- Sc5S6 (scandium sulfide) (C2/m): r2SCAN+rVV10 ρ 3.34 g/cm^3, cohesive energy 5.84 eV atom⁻¹, density of states at the Fermi energy 0.422 per eV per atom
- Dy2Au3Si3 (Amm2): r2SCAN −ΔE_rxn for O2 uptake 9.65 eV per molecule, first-step gravimetric O2 capacity 4.0 %
- ReF4 (P-1): r2SCAN (remark: the magnetic order is undecided) maximum local moment m_max 0.85 Bohr magnetons, μ0M 0.00 T, energy by which FM order is favored over the best competing order -0.5 meV per magnetic atom
- Ce2Ir5B2 (cerium iridium boride) (R-3m): the Hubbard-I limit (on PBEsol, with multiplets scaled to measurement) valency of the f-element ion within the Hubbard-I approximation 3, valence-band-to-f charge-transfer energy in the Hubbard-I approximation 3.8 eV
- intermetallic Ti3Fe5Co4Al4 (P-43m): r2SCAN ρ 6.76 g/cm^3, formation energy with respect to competing phases 66 meV/atom, cohesive energy 4.78 eV atom⁻¹, density of states at the Fermi energy 0.18 per eV per atom
- Bi2MgO6 (magnesium bismuthate) (P-31m), ISPIN = 1: r2SCANh theoretical band gap 1.83 eV [measured: Bi2MgO6 (trirutile, P42/mnm): band gap = 1.66 eV (powder, UV-Vis diffuse reflectance)]
- SrSiO2Se (Cm): HSE06 theoretical lowest direct bandgap 4.40 eV
- Eu4O3Cl2 (P-3m1): PBE ρ 6.09 g/cm^3, formation energy with respect to competing phases 14 meV/atom, cohesive energy 4.89 eV atom⁻¹, density of states at the Fermi energy 1.32 per eV per atom